Simulation summary

crystal & space group & functional & shear modulus [GPa] & Young's modulus [GPa] & experiment \\
\hline
rhombohedral magnesium aluminate (MgAl₂O₄) & R3m & DFT (r2SCAN) & 103 & 264 & MgAl2O4 (Fd-3m): shear modulus 106 GPa (294 K, impulse excitation of vibration), Young's modulus 238 GPa (ceramic) \\
tetragonal ZnGa₂SnAs₄ & I4̄2m & r²SCAN+rVV10 & 41 & 103 & - \\
monoclinic Y₂CrO₆ & C2/c & DFT (r2SCAN) & 37 & 101 & - \\
trigonal Na₂Sc₃Te₄ & P3̄m1 & r²SCAN+rVV10 & 14 & 35 & - \\
rhombohedral Sn₄SbTe₂ & R3̄m & DFT (r2SCAN) & 24 & 60 & - \\
rhombohedral Ca₃IrO₆ & R3̄ & DFT (r2SCAN) & 48 & 125 & - \\
monoclinic strontium peroxide (SrO₂) & C2/c & DFT (r2SCAN) & 31 & 82 & - \\
KNbO3 & P2/c & DFT (r2SCAN) & 15 & 41 & - \\
Ca3MgTe4O16 & P2 & DFT (r2SCAN) & 46 & 119 & - \\
orthorhombic CuVO₄ & Imma & r²SCAN+U & 50 & 126 & - \\
orthorhombic zirconium digermanide (ZrGe₂) & Cmcm & DFT (r2SCAN) & 80 & 194 & - \\
trigonal In₄GeTe₄ & P3̄m1 & r²SCAN+rVV10 & 15 & 36 & - \\
rhombohedral Pr₂TeF₄ & R3̄m & r²SCAN+rVV10 & 49 & 127 & - \\
KCuZrSe3 & Cmcm & DFT (r2SCAN) & 23 & 56 & - \\
hexagonal V₅Ge₃ & P6₃/mcm & DFT (r2SCAN) & 89 & 216 & - \\
KSr15MgAl7Nb8O48 & R3m & DFT (r2SCAN) & 107 & 268 & - \\
Ti4Hg2C2N & P-3m1 & DFT (r2SCAN) & 72 & 186 & - \\
Ca2AuAs2 & P-6m2 & DFT (r2SCAN) & 14 & 40 & - \\
rhombohedral CeTh₃O₈ & R3̄m & DFT (r2SCAN) & 89 & 233 & - \\
orthorhombic Pd₃PtInAl & Pmn2₁ & r²SCAN+rVV10 & 46 & 128 & - \\
Zn2SnSiN4 & Pmn21 & DFT (r2SCAN) & 93 & 237 & - \\
tetragonal LaNiIrAs₂ & P4/nmm & DFT (r2SCAN) & 73 & 188 & - \\
monoclinic Ba₂LaReO₆ & P2₁ & DFT (r2SCAN) & 35 & 95 & - \\
orthorhombic K₃CuGeSi₃ & Pmn2₁ & DFT (r2SCAN) & 13 & 33 & - \\